Within r2SCAN meta-GGA, the (001) surface plane of cubic NbSi [P2_13] (film thickness 10.0 Å) is found to have a D(E) averaged from about 0.2 eV below to about 0.2 eV above E_F of 0.518 states/eV per atom.
An In-for-Hf substitution (InHf) in monoclinic Sr2HfPtO6 [C2/m] (substituted fraction x = 1/4) was studied in HSE06 hybrid DFT (remark: doubtful), where its total spin magnetic moment of the cell equals 0.500 μ_B and its largest atomic spin magnetic moment equals 0.061 μ_B.
Within DFT (PBEsol), the (110) surface plane of tetragonal TiNbWAl [P4mm] (film thickness 6.9 Å) is found to have a surface energy γ of 2.5 J/m2.
tetragonal Mg4GaSn [P4/mmm] was studied in MS-PBEl, where its volume equals 25 Å³ per atom.
Within HSE12, TaVCo [P4/nbm] is found to have a calculated energy gap of 0.0 eV.
Within N12-SX, Sr12Cd8GeP15 [Cm] (remark: doubtful) is found to have a largest atomic spin magnetic moment of 0.063 μ_B.
Within mBEEF, a neutral In-on-As antisite defect (InAs) (site 2 of 4) in trigonal In2AlPAs2 [P3m1] (48-atom cell, chemical potentials of the pure elements) (remark: doubtful: it includes the strain energy of another functional's geometry) is found to have a formation enthalpy of 3.0 eV.
The neutral Rh self-interstitial (Rh_i) in hexagonal Mg2RhGa [P6_3/mmc] (32-atom cell, chemical potentials of the pure elements) was studied in MS-B86bl (remark: doubtful: it includes the strain energy of another functional's geometry), where its formation enthalpy equals -1.5 eV.
Within DFT-LDA, the (110) surface plane of tetragonal MgFe4Rh5 [P4/mmm] (film thickness 6.3 Å) is found to have a net magnetic moment μ of 1.6 Bohr magnetons per atom.
The (100) surface plane of orthorhombic UBN [Cmcm] (film thickness 7.1 Å) was studied in PBEsol+SOC, where its work function φ equals 3.4 eV.
A B-for-C substitution (BC) in hexagonal Hf2TlC [P6_3/mmc] (substituted fraction x = 1/8) was studied in mBEEF (remark: doubtful: it includes the strain energy of another functional's geometry), where its substitution energy equals 1.1 eV.
Within HSE06 hybrid DFT, the (010) surface plane of orthorhombic InAl4As3Sb2 [Imm2] (film thickness 8.4 Å) is found to have a valence band maximum below the vacuum level of 5.3 eV.
Within r2SCAN-L, a neutral Nb-on-Ta antisite defect (NbTa) in tetragonal Ti3Ta2NbRu6 [I4/mmm] (24-atom cell, chemical potentials of the pure elements) (remark: doubtful: it includes the strain energy of another functional's geometry) is found to have a formation enthalpy of 0.3 eV.
Within optPBE-vdW, the (010) surface plane of orthorhombic In5PAsSb3 [Imm2] (film thickness 6.7 Å) is found to have a valence band maximum below the vacuum level of 4.7 eV.
Within r2SCAN meta-GGA, K2CoV2O7 [P-421m] is found to have a lattice constant a of 8.421 Å and a c lattice constant of 5.575 Å. Experiment gives it a = 8.457, c = 5.573 Å (powder X-ray diffraction).
trigonal Sc2MnRh3 [P-3m1] was studied in PET-OMat-S (machine-learned potential), where its compression modulus equals 135 GPa.